Calculated properties

| compound | space group | case | theory | remark | result | experiment |
|---|---|---|---|---|---|---|
| CaCuO2 | P4/mmm, No. 123 | -2% uniaxial deformation along [100] | r2SCAN | - | c-axis lattice parameter 3.171 Å; density 4.883 g/cm3; mean nearest-neighbour (NN) spacing 2.038 Å; shortest Ca nearest-neighbour distance 2.458 Å; longest Ca–X distance (X = first-shell neighbor) 2.502 Å; ⟨ε_⊥⟩ 0.609 % | unstrained CaCuO2 (tetragonal, P4/mmm): a = 3.85, c = 3.16 Å |
| elemental nitrogen | P63/mmc, No. 194 | 0.5 GPa | HSE06+D3 | doubtful: two programs disagree under rVV10 | c-axis lattice parameter 7.258 Å; shortest N nearest-neighbour distance 1.102 Å; longest N–X distance (X = first-shell neighbor) 1.102 Å; change in cell volume -8.977 % | N2 (β, A3, P63/mmc) at ambient pressure: a = 4.04, c = 6.62 Å (40 K) |
| Pb3Sn2S4Se | R3m, No. 160 | (0001) biaxial strain, ε = +1.6% | r2SCAN | doubtful: the cell's symmetry or starting geometry may have kept it from a lower structure | c-axis lattice parameter 50.76 Å | - |
| ordered In0.5Ga0.5Se | R-3m, No. 166 | - | r2SCAN | doubtful | c-axis lattice parameter 20.11 Å | - |
| trigonal silver fulminate (AgNCO) | R-3, No. 148 | - | r2SCAN | - | c-axis lattice parameter 5.675 Å; density 3.762 g/cm3; mean nearest-neighbour (NN) spacing 1.430 Å; shortest N nearest-neighbour distance 1.175 Å | a = 15.427, c = 5.726 Å (trigonal, single crystal, X-ray diffraction), density = 3.796 g/cm³ (trigonal, single crystal, X-ray density, X-ray diffraction) |
| InGeCrF6 | P3 | +0.75% uniaxial strain along [11-20] | rVV10 | doubtful | c-axis lattice parameter 5.210 Å; shortest Ge nearest-neighbour distance 2.030 Å; longest Ge–X distance (X = first-shell neighbor) 2.036 Å | - |
| FeAuF6 | R-3, No. 148 | - | r2SCAN | - | c-axis lattice parameter 14.08 Å; density 5.584 g/cm3; mean nearest-neighbour (NN) spacing 1.936 Å | - |
| beta-magnesium silver antimonide | - | (100) biaxial strain, ε = +0.75% | r2SCAN | - | c-axis lattice parameter 6.939 Å; density 6.275 g/cm3; mean nearest-neighbour (NN) spacing 2.902 Å; shortest Ag nearest-neighbour distance 2.921 Å; longest Ag–X distance (X = first-shell neighbor) 3.112 Å; strain perpendicular to the (100) plane -0.543 % | - |
| BaZn2AlSn | Fmm2, No. 42 | - | r2SCAN | - | c-axis lattice parameter 11.17 Å; density 5.698 g/cm3; mean nearest-neighbour (NN) spacing 2.844 Å; mean Al–neighbor distance (5 nearest neighbors) 2.672 Å | - |
| Ba5In | P4/mmm | +1.2% biaxial strain in the (100) plane | r2SCAN | - | c-axis lattice parameter 18.44 Å; density 3.790 g/cm3; mean nearest-neighbour (NN) spacing 4.003 Å; shortest Ba nearest-neighbour distance 3.675 Å; longest Ba–X distance (X = first-shell neighbor) 4.814 Å; strain perpendicular to the (100) plane -0.364 % | - |
| MgAg2GeSe4 | I-4 | +0.8% uniaxial strain along [100] | HSE06 | - | c-axis lattice parameter 11.38 Å; density 4.997 g/cm3; mean nearest-neighbour (NN) spacing 2.475 Å; shortest Se nearest-neighbour distance 2.374 Å; longest Se–X distance (X = first-shell neighbor) 2.707 Å; ⟨ε_⊥⟩ -0.325 % | - |
| LaAuZn2In | F222, No. 22 | - | PBEsol | - | c-axis lattice parameter 11.02 Å; density 9.289 g/cm3; mean nearest-neighbour (NN) spacing 2.691 Å; mean In–neighbor distance (4 nearest neighbors) 2.667 Å | - |
| H6S2IBr | R3m, No. 160 | - | HSE06+D3 | doubtful: two programs disagree under rVV10 | c-axis lattice parameter 19.36 Å | - |
| CaAuZn2Si | I4mm, No. 107 | -3.6% uniaxial deformation along [100] | r2SCAN | - | c-axis lattice parameter 11.18 Å; density 7.172 g/cm3; mean nearest-neighbour (NN) spacing 2.595 Å; shortest Ca nearest-neighbour distance 3.116 Å; longest Ca–X distance (X = first-shell neighbor) 3.615 Å; ⟨ε_⊥⟩ 0.967 % | - |
| LiCdPTe4 | I-4 | -2.4% uniaxial strain along [110] | HSE06 | - | c-axis lattice parameter 10.71 Å; density 4.603 g/cm3; mean nearest-neighbour (NN) spacing 2.551 Å; shortest Cd nearest-neighbour distance 2.834 Å; longest Cd–X distance (X = first-shell neighbor) 2.838 Å; ⟨ε_⊥⟩ 0.796 % | - |
| ordered In0.5Ga0.5P0.25As0.75 | R3m, No. 160 | (10-10) biaxial strain, ε = +3% | r2SCAN | - | c-axis lattice parameter 41.88 Å; density 4.995 g/cm3; mean nearest-neighbour (NN) spacing 2.517 Å; shortest In nearest-neighbour distance 2.602 Å; longest In–X distance (X = first-shell neighbor) 2.701 Å; strain perpendicular to the (10-10) plane -1.869 % | - |
| Y3Au2In | P4/mmm | +2% biaxial strain in the (100) plane | r2SCAN | - | c-axis lattice parameter 11.38 Å; density 8.686 g/cm3; mean nearest-neighbour (NN) spacing 3.137 Å; shortest Au nearest-neighbour distance 3.092 Å; longest Au–X distance (X = first-shell neighbor) 3.154 Å; strain perpendicular to the (100) plane -2.170 % | - |
| PbAl2SnO6 | Amm2, No. 38 | - | r2SCAN | doubtful | c-axis lattice parameter 8.934 Å | - |
| CdCuOS | P4/nmm, No. 129 | (100) biaxial strain, ε = +1.5% | r2SCAN | - | c-axis lattice parameter 9.092 Å; density 5.619 g/cm3; mean nearest-neighbour (NN) spacing 2.307 Å; shortest Cu nearest-neighbour distance 1.922 Å; longest Cu–X distance (X = first-shell neighbor) 1.952 Å; strain perpendicular to the (100) plane -0.904 % | - |
| GeP | R3m | - | r2SCAN+D3(BJ) | doubtful | c-axis lattice parameter 23.01 Å | - |
| ordered Sr0.5Ca0.5BiO3 | R3, No. 146 | (10-10) biaxial strain, ε = -0.75% | r2SCAN | - | c-axis lattice parameter 14.44 Å; density 7.047 g/cm3; mean nearest-neighbour (NN) spacing 2.179 Å; shortest Sr nearest-neighbour distance 2.485 Å; longest Sr–X distance (X = first-shell neighbor) 2.758 Å; strain perpendicular to the (10-10) plane 0.639 % | - |
| SrLi4P2 | R-3m, No. 166 | - | r2SCAN | doubtful: two programs disagree under PBEsol | c-axis lattice parameter 23.53 Å | - |
| ordered NbS0.75Se1.25 | P3m1, No. 156 | +1.2% uniaxial deformation along [1-100] | r2SCAN+D3(BJ) | - | c-axis lattice parameter 25.27 Å; density 5.580 g/cm3; mean nearest-neighbour (NN) spacing 2.535 Å; shortest Se nearest-neighbour distance 2.587 Å; longest Se–X distance (X = first-shell neighbor) 2.619 Å; ⟨ε_⊥⟩ -0.262 % | - |
| cesium hexafluoroaurate(V) | R-3, No. 148 | (10-10) biaxial strain, ε = -1% | r2SCAN | - | c-axis lattice parameter 7.892 Å; density 5.249 g/cm3; mean nearest-neighbour (NN) spacing 2.058 Å; shortest F nearest-neighbour distance 1.911 Å; longest F–X distance (X = first-shell neighbor) 1.911 Å; strain perpendicular to the (10-10) plane 0.603 % | unstrained CsAuF6 (R-3): c = 8 Å (powder XRD) |